Simulation summary

crystal & space group & system & measured & theory & volume [Å^3/atom] \\
\hline
AuCuGa$_{2}$Se$_{2}$Te$_{2}$ & No. 5 & - & - & r2SCAN+rVV10 & 25 \\
Co$_{2}$ReTe$_{4}$ & No. 12 & - & - & r2SCAN+rVV10 & 23 \\
molybdenum digermanide & No. 180 & nonmagnetic calculation & MoGe2 (Pnma): volume = 15.65 Å³/atom (diffraction) & DFT (r2SCAN) & 15 \\
Ge$_{2}$Sc$_{5}$Te$_{2}$ & No. 64 & - & - & DFT (r2SCAN) & 22 \\
Ge3Te2Se & P-3m1 & - & - & r2SCAN+rVV10 & 25 \\
As$_{2}$Ba$_{2}$Ca & No. 63 & - & - & r2SCAN+rVV10 & 35 \\
Be$_{2}$GeN$_{4}$Si & No. 82 & - & - & DFT (r2SCAN) & 9 \\
Pt$_{2}$YZn$_{3}$ & No. 191 & - & - & DFT (r2SCAN) & 17 \\
Sc$_{3}$Si$_{3}$V$_{2}$ & No. 193 & - & - & DFT (r2SCAN) & 17 \\
Rb7Na4Ce4CuF24 & P1 & - & - & r2SCAN+U & 18 \\
MgNi$_{2}$P & No. 62 & - & - & DFT (r2SCAN) & 13 \\
Pr$_{3}$Sn & No. 221 & - & volume = 31.06 Å³/atom (diffraction) & DFT (r2SCAN) & 31 \\
Ca$_{4}$O$_{32}$TcV$_{8}$Zr$_{3}$ & No. 42 & - & - & HSEsol & 12 \\
IrMg$_{2}$NiO$_{6}$ & No. 146 & - & - & DFT (r2SCAN) & 10 \\
Cd2AsBr & I-42d & - & - & DFT (r2SCAN) & 31 \\
Mg$_{2}$PtSr & No. 63 & - & - & r2SCAN+rVV10 & 25 \\
BiSe$_{4}$Te & No. 10 & - & - & optB86b-vdW & 28 \\
BeCd$_{3}$Te$_{4}$ & No. 215 & - & - & HSE06+D3 & 30 \\
CuInSSe & No. 24 & - & - & r2SCANh & 23 \\
Ba$_{3}$Mo$_{2}$O$_{7}$ & No. 139 & - & - & DFT (r2SCAN) & 15 \\
Ba$_{6}$Ga$_{2}$O & No. 14 & - & - & DFT (r2SCAN) & 39 \\
B$_{2}$CsNbO$_{6}$ & No. 31 & - & volume = 14.58 Å³/atom (diffraction) & HSE06+D3 & 14 \\
La$_{5}$O$_{12}$V$_{2}$ & No. 5 & - & - & r2SCAN+U & 15 \\
CO$_{2}$Sc$_{3}$ & No. 71 & - & - & r2SCAN+rVV10 & 11 \\